Computed values

DFT (LDA) gives Cd6S5Se in P3m1 (remark: doubtful: it includes the strain energy of another functional's geometry) an enthalpy of formation of -0.6 eV per atom. DFT-PBE predicts that C₂HfW in R3̄m, no. 166 has a volume of 11 A^3/atom. SevenNet-0 (machine-learned potential) predicts that Ag₃Ba₂LaO₆ in P4/mmm, no. 123 has a volume of 18 A^3/atom. GFN1-xTB (tight binding) gives CN₇Ti₈ in Cmmm, no. 65 a volume of 9 A^3/atom. DFT (LDA) predicts that MgO₂Zn in P4̄m2, no. 115 has a volume of 11 A^3/atom. Experiment gives unstrained CaCoO6Si2 (C2/c) a volume of 11.09 Å³/atom (diffraction). rigid-ion Morse (force field) gives clinopyroxene CaCoO₆Si₂ (+1% uniaxial strain along [010]) a volume of 11 A^3/atom. DFT-PBE gives C₂N₄NbTa₅ in Cm, no. 8 (+1.5% uniaxial strain along [001]) a density of states N(E) averaged over approximately E_F ± 0.4 eV of 0.234 states/eV per atom, an E_strain of 3.164 meV per atom and a uniaxial stress (tension positive) of 5.868 GPa. DFT (LDA) gives S₂Se₂VW in P6̄m2, no. 187 a magnetic moment of 0.0 μB per atom. GW (G0W0@LDA) gives Sr3O2Te in P-3m1 a theoretical bandgap of 1.0 eV. DFT-HSE06 gives sinoite (disilicon dinitride oxide) (+1% uniaxial strain along [100]) a theoretical bandgap of 6.4 eV. DFT (LDA) predicts that AgAu₂CoSn₄ in P2/m, no. 10 has a theoretical bandgap of 0.0 eV. DFT-PBE predicts that CuPtSn₂ in Pnnm, no. 58 (+3% biaxial strain in the (001) plane) (remark: doubtful) has a (001) out-of-plane strain of -3.433 %.